Computed values

crystal, space group, case, method, atomic volume [Å³/atom], experiment
HfSi3C2Ge2, P-4m2, -, vdW-DF2, 16.7, -
Al1 As2 Ga2 P1, "Imm2, orthorhombic", -, PET-OMAD-S (machine-learned potential), 21.9, -
Cl1 Nd1 O4 Sb2, "P4/mmm, tetragonal", -, GGA-PBEsol, 15.7, -
hexagonal CrSi2, -, +0.75% (0001) biaxial strain, GGA-PBEsol, 11.7, unstrained CrSi2 (P6422): volume = 12.02 Å³/atom (diffraction)